{"compound": "L12 ThRh₃", "method": "r2SCAN+rVV10", "formation energy from the elements [eV atom⁻¹]": -0.73, "expt.": "formation enthalpy -241 kJ/mol (high-temperature direct synthesis calorimetry)"}
{"compound": "monoclinic CdSiO₃", "space_group": "No. 14", "method": "PBE+D3", "formation energy from the elements [eV atom⁻¹]": -2.15, "expt.": "formation enthalpy -1189 kJ/mol (monoclinic, 298 K)"}
{"compound": "alpha-GaF₃", "method": "optB88-vdW", "formation energy from the elements [eV atom⁻¹]": -2.74, "expt.": "formation enthalpy -278 kcal/mol (single crystal, 298 K)"}
{"compound": "X2-Y2SiO5", "space_group": "C2/c", "method": "PBEsol", "formation energy from the elements [eV atom⁻¹]": -3.45, "expt.": "formation enthalpy -2868 kJ/mol, or -3.716 eV/atom (high-temperature drop solution calorimetry)"}
{"compound": "cubic perovskite KNiF₃", "method": "r2SCAN", "formation energy from the elements [eV atom⁻¹]": -2.64}
{"compound": "chalcopyrite CuGaTe₂", "method": "r2SCANh", "formation energy from the elements [eV atom⁻¹]": -0.40, "expt.": "formation enthalpy -168.2 kJ/mol, or -0.4358 eV/atom"}
{"compound": "orthorhombic Nd₂Te₃", "space_group": "No. 62", "method": "vdW-DF3-opt2", "formation energy from the elements [eV atom⁻¹]": -1.49, "expt.": "Nd2Te3 (phase not stated): formation enthalpy -190 kcal/mol (298 K)"}
{"compound": "chalcopyrite CuInS₂", "space_group": "No. 122", "method": "PBEsol", "formation energy from the elements [eV atom⁻¹]": -0.51, "expt.": "formation enthalpy -222 kJ/mol (give or take 0.034, from 902 to 1,110 K, by Knudsen-cell mass spectrometry)"}
{"compound": "C15 GdIr₂", "method": "HSE06+D3", "formation energy from the elements [eV atom⁻¹]": -0.86, "expt.": "formation enthalpy -210 kJ/mol (powder, direct synthesis calorimetry)"}
{"compound": "monoclinic NaBa₂Cu₃S₅", "space_group": "No. 12", "method": "optB88-vdW", "formation energy from the elements [eV atom⁻¹]": -1.13}
{"compound": "La2Ti2O7", "space_group": "P21", "method": "RPBE", "formation energy from the elements [eV atom⁻¹]": -3.16}
{"compound": "Nowotny–Juza LiZnN", "method": "revPBE+D3", "formation energy from the elements [eV atom⁻¹]": -0.38, "expt.": "formation enthalpy -137 kJ/mol (powder, high-temperature oxide melt drop solution calorimetry)"}
{"compound": "B1 NaH", "method": "HSEsol", "formation energy from the elements [eV atom⁻¹]": -0.25, "expt.": "formation enthalpy -56.275 kJ/mol (298.15 K)"}
{"compound": "gamma′-Ni3Al", "space_group": "Pm-3m", "method": "BEEF-vdW", "formation energy from the elements [eV atom⁻¹]": -0.42, "expt.": "formation enthalpy -162 kJ/mol (solution calorimetry)"}
{"compound": "pyrochlore KOs₂O₆", "method": "r2SCANh", "formation energy from the elements [eV atom⁻¹]": -1.25}
{"compound": "Nb5Ga3", "space_group": "I4/mcm", "method": "PBE0", "formation energy from the elements [eV atom⁻¹]": -0.47, "expt.": "formation enthalpy -212 kJ/mol (powder, high-temperature direct synthesis calorimetry)"}
{"compound": "BaY2CuO5", "space_group": "Pnma", "method": "r2SCAN+D4", "formation energy from the elements [eV atom⁻¹]": -3.03, "expt.": "formation enthalpy -2656 kJ/mol (orthorhombic Pnma, 298 K, dissolution calorimetry)"}
{"compound": "orthorhombic CuTe", "method": "r2SCAN+D4", "formation energy from the elements [eV atom⁻¹]": -0.06, "expt.": "formation enthalpy -23.5 kJ/mol (give or take 0.016, at 298 K, from the electromotive force of cells)"}
{"compound": "cotunnite-type PbBr₂", "method": "revTPSS", "formation energy from the elements [eV atom⁻¹]": -0.93, "expt.": "formation enthalpy -278.7 kJ/mol, or -0.9628 eV/atom (orthorhombic, 298 K)"}
{"compound": "tetragonal AuI", "space_group": "No. 138", "method": "HSE06", "formation energy from the elements [eV atom⁻¹]": -0.15, "expt.": "formation enthalpy 0.84 kJ/mol (298 K)"}
{"compound": "rock-salt LuN", "method": "B3LYP", "formation energy from the elements [eV atom⁻¹]": -1.91, "expt.": "formation enthalpy -339 kJ/mol (rock salt)"}
{"compound": "alpha-V₂C", "method": "vdW-DF3-opt2", "formation energy from the elements [eV atom⁻¹]": -0.53, "expt.": "V2C (phase not stated): formation enthalpy -0.504 eV/atom (298 K)"}
{"compound": "Na2MnGe2Se6", "space_group": "I4/mcm", "method": "LDA", "formation energy from the elements [eV atom⁻¹]": -0.47}
{"compound": "ZrPd", "space_group": "Cmcm", "method": "LAK", "formation energy from the elements [eV atom⁻¹]": -0.54, "expt.": "ZrPd (Cm): formation enthalpy -122.6 kJ/mol (high-temperature mixing calorimetry at 1400 K)"}
{"compound": "δ-CsPbI₃", "method": "BLYP", "formation energy from the elements [eV atom⁻¹]": -1.11, "expt.": "formation enthalpy -538.9 kJ/mol (solution calorimetry in DMSO)"}
{"compound": "rhombohedral AsI₃", "space_group": "No. 148", "method": "MS2", "formation energy from the elements [eV atom⁻¹]": -0.17, "expt.": "formation enthalpy -58.2 kJ/mol, or -0.151 eV/atom (D0_5, trigonal, 298 K)"}
{"compound": "orthorhombic KY(TeO₃)₂", "space_group": "No. 62", "method": "SCAN", "formation energy from the elements [eV atom⁻¹]": -2.07}
{"compound": "LiZnP", "space_group": "F-43m", "method": "LAK", "formation energy from the elements [eV atom⁻¹]": -0.67}
{"compound": "hexagonal Sc₅Ga₃", "space_group": "No. 193", "method": "MACE-MPA-0 (a learned potential that was trained on PBE), at its own relaxed structure and not DFT's", "formation energy from the elements [eV atom⁻¹]": -0.54, "expt.": "formation enthalpy -475 kJ/mol (give or take 0.021, by high-temperature direct synthesis calorimetry)"}
{"compound": "tetradymite-type Sb2Te2Se", "space_group": "R-3m", "method": "optB86b-vdW", "formation energy from the elements [eV atom⁻¹]": -0.18}
{"compound": "orthorhombic Ba₃Gd₂P₄S₁₆", "space_group": "No. 60", "method": "vdW-DF3-opt2", "formation energy from the elements [eV atom⁻¹]": -1.26}
{"compound": "monoclinic RbAuCl₄", "space_group": "No. 15", "method": "r2SCAN+D4", "formation energy from the elements [eV atom⁻¹]": -1.17, "expt.": "formation enthalpy -614 kJ/mol (isoperibol solution calorimetry)"}